Within r2SCAN, TiWCSi (R3m) is found to have a volume per atom of 13.1 Å³ per atom.

Within PBEsol, TiCr2NiO6 (R3) is found to have a volume per atom of 9.6 Å³ per atom.

In experiments on PtCoF6 (R-3), the volume is 12.46 Å³/atom (diffraction). Within MACE-MPA-0 (machine-learned potential), PtCoF6 (R-3) is found to have a volume per atom of 13.7 Å³ per atom.

NiVGe (Pnma) was studied in PBEsol, where its volume per atom equals 12.6 Å³ per atom.

Pd4W (I4/m) was studied in EAM (force field), where its volume per atom equals 15.6 Å³ per atom.

In5Pd (P4/mmm) (-1.5% uniaxial strain along [110]) was studied in LDA, where its volume per atom equals 23.9 Å³ per atom.

In the lab, unstrained NiMn (Pm-3m) shows a volume of 13.23 Å³/atom (diffraction). Within PBEsol, B2 NiMn (Pm-3m) (-2% uniaxial strain along [001]) is found to have a volume per atom of 11.8 Å³ per atom.

In experiments on unstrained AuTi (Pm-3m), the volume is 17.23 Å³/atom (diffraction). B11 AuTi (P4/nmm) (-1% biaxial strain in the (001) plane) was studied in rSCAN, where its volume per atom equals 16.8 Å³ per atom.

Al3CuRh4 (R-3m) was studied in PET-MAD-S 1.6 (machine-learned potential), where its volume per atom equals 13.1 Å³ per atom.

When TlNi2Se2 (I4/mmm) is measured, the volume is 20.04 Å³/atom (diffraction). Within r2SCAN, TlNi2Se2 (I4/mmm) is found to have a volume per atom of 20.1 Å³ per atom.

Zn2V3 (I4/mmm) (+0.5% uniaxial strain along [110]) was studied in N12, where its volume per atom equals 13.2 Å³ per atom.

In the lab, C14H8Fe2N6O4S4 (P-1) shows a volume of 12.81 Å³/atom (273 K, diffraction). Within HSE06+D3, C14H8Fe2N6O4S4 (P-1) is found to have a volume per atom of 13.2 Å³ per atom.